Simulation summary

1. BaSrTi2O6 [P4/mmm], +1% uniaxial strain along [001], other dimensions held: PBE0 calculated smallest direct gap 4.199 eV; vs measured: BaSrTi2O6 (alloy, Pm-3m): smallest direct gap = 3.96 eV (film, optical transmittance)
2. alpha-quartz SiO2 [P3221], -3% biaxial strain in the (0001) plane, other dimensions held: revPBE (remark: without LO-TO splitting) top optical phonon 1094 cm-1; vs measured: unstrained SiO2 (P3221): highest zone-centre phonon = 1157 cm⁻¹ (1.5 K, infrared reflectivity fit)
3. La2MnHfO6 [P4/mmm], at 1.5 GPa: PBEsol density of states within about 0.2 eV of the Fermi level 0.379 states/eV per atom, spin polarisation near the Fermi level -50.21 %, largest spin moment on one atom 2.270 μB
4. Cu2ZnTiS4 [I-42m]: r²SCAN mean electron mass 1.14 m_e
5. TaVS5 [Pmm2], at 3 GPa: LDA lattice constant a 4.528 Å, lattice constant b 8.052 Å, lattice constant c 7.410 Å, density 4.821 g/cm³, mean distance to the nearest neighbour 2.261 Å, shortest distance from V to its first shell of neighbours 2.129 Å
6. SnSc2Te4 [R-3m]: rev-vdW-DF2 energy of formation -0.91 eV/atom
7. Mn2IrCo [C2/m], at 5 GPa: PBEsol (remark: not the ground state) lattice constant a 8.296 Å, lattice constant b 2.547 Å, lattice constant c 4.301 Å, density 13.41 g/cm³, mean distance to the nearest neighbour 2.434 Å, shortest distance from Ir to its first shell of neighbours 2.499 Å
8. TaSbO5 [Cmmm], at 5 GPa: PBEsol calculated smallest direct gap 0.164 eV
9. CoNi2Al6 [P-3m1]: SevenNet-0 (machine-learned potential) bulk modulus 130 GPa
10. SnSi5C3Ge3 [P3m1]: r²SCAN (remark: doubtful: it includes the strain energy of another functional's geometry) energy of formation 0.34 eV/atom
11. wurtzite GaN [P63mc], -1.2% biaxial strain in the (11-20) plane: PBE lattice constant a 3.196 Å, lattice constant c 5.181 Å, density 6.008 g/cm³, mean distance to the nearest neighbour 1.954 Å, shortest distance from Ga to its first shell of neighbours 1.954 Å, longest distance from Ga to its first shell of neighbours 1.961 Å; vs measured: unstrained GaN (hexagonal, P63mc): a = 3.18, c = 5.166 Å; unstrained GaN (wurtzite, P63mc): density = 6.15 g/cm³
12. zinc blende MgSe [F-43m]: PBE volume 26.9 Å³/atom
13. ReSSe [P-6m2]: PBE+D3(BJ) volume 17.9 Å³/atom
14. KScSn2O6 [Amm2]: r2SCAN0 calculated smallest direct gap 5.042 eV
15. MoSSe, free-standing 2D crystal, +1.6% uniaxial strain in its plane, at right angles to a shortest lattice vector, other dimensions held: LDA (remark: doubtful) mean electron mass 0.49 m_e
16. ordered In0.5Ga0.5S, free-standing 2D crystal, -1% biaxial strain in its plane: PBE (remark: doubtful) electron affinity 4.28 eV